Simulation summary

crystal  space group  case  expt.  functional  remark  result
ScAgSn2Se4  No. 10  -  -  r²SCAN  -  lattice constant a 7.090 Å; lattice constant b 4.075 Å; lattice constant c 7.188 Å
La2Cu2O5  No. 55  Zr atom occupying a Cu lattice site, 1/8 substitution  -  r²SCAN  -  lattice constant a 5.578 Å; lattice constant b 10.47 Å; lattice constant c 3.980 Å; mean distance from the doped site to its 4 nearest neighbours 2.049 Å; change in volume per atom 4.509 %
Mg3Hf2  No. 166  Ti atom occupying a Hf lattice site, 1/14 substitution  -  r²SCAN  -  lattice constant a 3.184 Å; lattice constant c 38.38 Å; mean distance from the doped site to its 12 nearest neighbours 3.118 Å; change in volume per atom -0.821 %
Y3Zn2Ga  No. 12  -  -  r²SCAN  -  lattice constant a 8.739 Å; lattice constant b 5.035 Å; lattice constant c 6.192 Å; density 5.695 g/cm³; mean distance to the nearest neighbour 3.034 Å; mean distance from Zn to its 14 nearest neighbours 3.285 Å
FeCo3B4  Pm  Cu substituting for Co (site 3 of 3), 16.7% Cu  -  r²SCAN  -  lattice constant a 3.927 Å; lattice constant b 2.998 Å; lattice constant c 5.293 Å; mean distance from the doped site to its 7 nearest neighbours 2.176 Å; change in volume per atom 1.417 %
IrO2  No. 136  -  a = 4.49, c = 3.14 Å (rutile)  r²SCAN  doubtful  lattice constant a 4.488 Å
ordered In0.5Al0.5As0.75Sb0.25  No. 25  Se atom occupying an As lattice site (site 3 of 3), 1/12 substitution  -  r²SCAN  -  lattice constant a 4.240 Å; lattice constant b 4.285 Å; lattice constant c 12.04 Å; mean distance from the doped site to its 4 nearest neighbours 2.672 Å; change in volume per atom 1.043 %
W4Mo3  No. 12  -  -  r²SCAN  -  lattice constant a 18.15 Å; lattice constant b 4.476 Å; lattice constant c 2.736 Å; density 15.37 g/cm³; mean distance to the nearest neighbour 2.736 Å; β of the conventional cell 95.72 °
Sc4IrNi2Zn  R-3m  -  -  r²SCAN  -  lattice constant a 4.541 Å; lattice constant c 22.38 Å
Sn4Ge2STe5  No. 156  -  -  r²SCAN  -  lattice constant a 4.315 Å; lattice constant c 22.39 Å
YbHg  Pm-3m  Ti substituting for Yb, 1 in 16  -  GGA-PBEsol  -  lattice constant a 3.642 Å; mean distance from the doped site to its 8 nearest neighbours 3.022 Å; change in volume per atom -1.803 %
GdBi2O4Cl  No. 123  S atom occupying an O lattice site, 1/16 substitution  -  GGA-PBEsol  -  lattice constant a 3.918 Å; lattice constant c 8.945 Å; mean distance from the doped site to its 4 nearest neighbours 2.564 Å; change in volume per atom 3.451 %
CdGeP2 chalcopyrite  -  -  a = 5.741, c = 10.775 Å (chalcopyrite, 298 K)  HSE  -  lattice constant a 5.765 Å; lattice constant c 10.83 Å
TaW6Mo  No. 65  Pb atom occupying a Mo lattice site, 1/4 substitution  -  r²SCAN  -  lattice constant a 6.381 Å; lattice constant b 9.032 Å; lattice constant c 4.520 Å; mean distance from the doped site to its 8 nearest neighbours 2.841 Å; change in volume per atom 1.231 %
SrCa2O3  P-3m1  S substituting for O (next to 3 Ca and 3 Sr), 1 in 12  -  r²SCAN  -  lattice constant a 3.542 Å; lattice constant c 8.702 Å; mean distance from the doped site to its 6 nearest neighbours 2.670 Å; change in volume per atom 5.173 %
RbMoPO5Cl  No. 129  -  a = 6.459, c = 7.459 Å (tetragonal, 293 K, single crystal XRD)  r²SCAN  -  lattice constant a 6.481 Å; lattice constant c 7.514 Å; density 3.449 g/cm³; mean distance to the nearest neighbour 1.853 Å; shortest distance between two atoms 1.534 Å
Ti3Ni4  No. 148  -  a = 11.177, c = 5.058 Å (293 K, diffraction)  r²SCAN  -  lattice constant a 11.15 Å; lattice constant c 5.008 Å
Sc3AsSe  No. 11  -  -  r²SCAN  -  lattice constant a 7.590 Å; lattice constant b 3.741 Å; lattice constant c 7.705 Å; density 4.399 g/cm³; mean distance to the nearest neighbour 2.693 Å; β of the conventional cell 94.90 °
SrCu3O4  No. 65  -  -  r²SCAN  -  lattice constant a 5.468 Å; lattice constant b 10.92 Å; lattice constant c 3.558 Å; density 5.351 g/cm³; mean distance to the nearest neighbour 2.013 Å; mean distance from Sr to its 8 nearest neighbours 2.639 Å
ScZr2Rh4Zn  No. 166  Li atom occupying a Zn lattice site, 1/4 substitution  -  r²SCAN  -  lattice constant a 4.510 Å; lattice constant c 22.15 Å; mean distance from the doped site to its 14 nearest neighbours 2.931 Å; change in volume per atom -0.114 %
ordered In0.75Al0.25P0.75As0.25  No. 25  Ge atom occupying an As lattice site, 1/4 substitution  -  r²SCAN  -  lattice constant a 4.107 Å; lattice constant b 8.276 Å; lattice constant c 5.868 Å; mean distance from the doped site to its 4 nearest neighbours 2.579 Å; change in volume per atom 0.087 %
TiTaAl4  No. 63  Ag atom occupying a Ti lattice site, 1/6 substitution  -  r²SCAN  -  lattice constant a 3.917 Å; lattice constant b 12.14 Å; lattice constant c 8.007 Å; mean distance from the doped site to its 12 nearest neighbours 2.836 Å; change in volume per atom 0.509 %
CaRu4Sn6  No. 121  Bi atom occupying a Sn lattice site (site 1 of 2), 1/18 substitution  -  r²SCAN  -  lattice constant a 6.905 Å; lattice constant c 9.840 Å; mean distance from the doped site to its 4 nearest neighbours 2.709 Å; change in volume per atom 0.510 %
Co3GaN  No. 166  O atom occupying a N lattice site, 1/7 substitution  -  r²SCAN  -  lattice constant a 5.271 Å; lattice constant c 6.456 Å; mean distance from the doped site to its 6 nearest neighbours 1.896 Å; change in volume per atom 0.399 %
TaW4Si10  No. 139  Re atom occupying a W lattice site (site 1 of 2), 25% Re-doped  -  r²SCAN  -  lattice constant a 3.218 Å; lattice constant c 39.18 Å; mean distance from the doped site to its 10 nearest neighbours 2.614 Å; change in volume per atom -0.650 %
ZrTiZnGa  F222  -  -  GGA-PBEsol  doubtful: the k-mesh, or the interpolation on it, may be too coarse  lattice constant a 5.830 Å; lattice constant b 5.861 Å
Y4PtAu3  No. 25  Cu atom occupying an Au lattice site (site 1 of 3), 1/12 substitution  -  r²SCAN  -  lattice constant a 3.763 Å; lattice constant b 4.604 Å; lattice constant c 10.74 Å; mean distance from the doped site to its 9 nearest neighbours 2.943 Å; change in volume per atom -0.550 %
Ti3Si5C8  P3m1  P substituting for Si (site 1 of 5), 5% P  -  r²SCAN  -  lattice constant a 3.162 Å; lattice constant c 20.95 Å; mean distance from the doped site to its 4 nearest neighbours 1.863 Å; change in volume per atom -0.217 %
Na4TlI5  No. 71  Cd atom occupying a Na lattice site (site 1 of 2), 1/12 substitution  -  HSE  -  lattice constant a 4.653 Å; lattice constant b 6.732 Å; lattice constant c 23.52 Å; mean distance from the doped site to its 6 nearest neighbours 3.328 Å; change in volume per atom 0.579 %
In4SbSe3  No. 139  -  -  r²SCAN  -  lattice constant a 5.934 Å; lattice constant c 11.73 Å
M'-type GdTaO4  -  Ti atom occupying a Ta lattice site, 25% Ti-doped  -  GGA-PBEsol  -  lattice constant a 5.116 Å; lattice constant b 5.442 Å; lattice constant c 5.335 Å; mean distance from the doped site to its 6 nearest neighbours 2.012 Å; change in volume per atom -1.145 %
In2Al2P3Sb  R3m  Te substituting for Sb, 1 in 4  -  r²SCAN  -  lattice constant a 4.101 Å; lattice constant c 41.17 Å; mean distance from the doped site to its 4 nearest neighbours 2.794 Å; change in volume per atom -0.145 %